Formula; Space group; Functional; Mean atomic volume [Å3/atom]; experiment
Al2CO; No. 187; PBEsol; 10.5; -
InGaPSb; P3m1; SevenNet-0 (machine-learned potential); 28.1; -
thorium brannerite (ThTi2O6); -; r²SCAN; 12.9; volume = 12.84 Å³/atom (diffraction)
CsKAgGaF6; No. 216; PBE; 17.2; -
ScAl2Ga3As6; No. 157; GFN1-xTB (tight binding); 21.9; -
ZrHf2Ta2N5; No. 44; PBE; 11.4; -
BiSeI; No. 62; PBE; 37.7; volume = 32.34 Å³/atom (293 K, diffraction)
ordered Ga0.8Al0.2As; No. 82; PET-OMat-S+D3(BJ) (machine-learned potential); 22.9; -
MgIn; No. 166; LDA; 22.1; MgIn (P4/mmm): volume = 23.03 Å³/atom (diffraction)
YHfZr2; No. 25; PET-OMat-S (machine-learned potential); 24.9; -
L10 PdPt; -; PBEsol; 14.7; -
Ni2GaBi; No. 26; PBEsol; 15.9; -
AsP; No. 160; PBEsol; 18.4; -
Ge3SSeTe; No. 156; MACE-MPA-0 (machine-learned potential); 24.2; -
CuPt-ordered Ga2PAs; R3m; PBE; 22.2; -
Mg2Cd2CaZnO6; Cm; SevenNet-0 (machine-learned potential); 14.7; -